DFT results

- ZnMnO<sub>2</sub> (space group Cm, #8): GGA-PBEsol largest on-site spin moment 4.117 μ_B
- Ni<sub>4</sub>CoSi<sub>10</sub> (space group R-3m, #166): SevenNet-0 (machine-learned potential) lowest optical phonon frequency at Γ (imaginary shown as negative) 36.21 1/cm
- SnZrBa<sub>2</sub>O<sub>6</sub> (space group P4/mmm, #123): GGA-PBEsol average volume per atom 14.3 Å³ per atom
- gamma-TiAl (space group P4/mmm): GGA-PBEsol density of electronic states g(E) within roughly 0.2 eV on either side of the Fermi level 0.907 states/eV per atom, average Fermi velocity 3.697 10⁵ m/s, G<sub>Hill</sub> 72.20 GPa, Young's modulus (Voigt–Reuss–Hill average) 180.5 GPa, elastic stiffness constant C<sub>11</sub> 207.8 GPa, elastic stiffness constant C<sub>12</sub> 63.68 GPa; vs experiment: TiAl (γ, P4/mmm): shear modulus 70.1 GPa, Young's modulus 175 GPa
- delafossite AlCuO<sub>2</sub> (space group R-3m, #166): GGA-PBEsol (remark: doubtful) m<sub>h</sub>* (harmonic average over directions) 2.252 m_0; vs experiment: hole mass 0.6 m_e (delafossite 3R, single crystal, in the basal plane, 300 K, ARPES)
- NbTaLuLaO<sub>8</sub> (space group P2, #3), (010) biaxial strain, ε = +2%: PBE0@PBE theoretical VBM–CBM gap 6.22 eV
- TaNbC2 (space group P-6m2), on the lattice of TaNbN2: GGA-PBEsol lowest optical phonon frequency at Γ (imaginary shown as negative) 144.5 1/cm
- Nb<sub>3</sub>ZrO<sub>8</sub> (space group Pmmm, #47): WC density of electronic states g(E) within roughly 0.4 eV on either side of the Fermi level 0.492 states/eV per atom
- AlInO<sub>2</sub> (space group R3m, #160), P = 4.5 GPa: PBE+D4 density of electronic states g(E) within roughly 0.2 eV on either side of the Fermi level 0.063 states/eV per atom
- Zn<sub>3</sub>MgO<sub>4</sub> (space group Amm2, #38): GW (G₀W₀@PBE) theoretical min. direct gap 2.639 eV; vs experiment: Zn3MgO4 (alloy, P63mc): band gap 3.83 eV (film, optical absorption)
- Hf<sub>2</sub>Li<sub>6</sub>O<sub>7</sub> (space group C2/c, #15), (001) biaxial strain, ε = -1.5%: GGA-PBE maximum first-shell bond length around lithium 2.420 angstrom, out-of-plane strain normal to (001) 0.792 %
- ZrHfS<sub>4</sub>, 2D sheet: GGA-PBEsol lowest optical phonon frequency at Γ (imaginary shown as negative) 56.92 1/cm